{"formula": "InGaAl2Sb4", "sg": "Pmm2", "xc": "r2SCAN", "formation energy from the elements [eV per atom]": -0.24}
{"formula": "2H-GaAs", "case": "+1.5% (0001) biaxial strain", "xc": "MS2", "computed direct gap Eg,dir [eV]": 0.729, "measured": "unstrained GaAs (zincblende, F-43m): band gap = 1.42 eV (300 K, spectroscopic ellipsometry)"}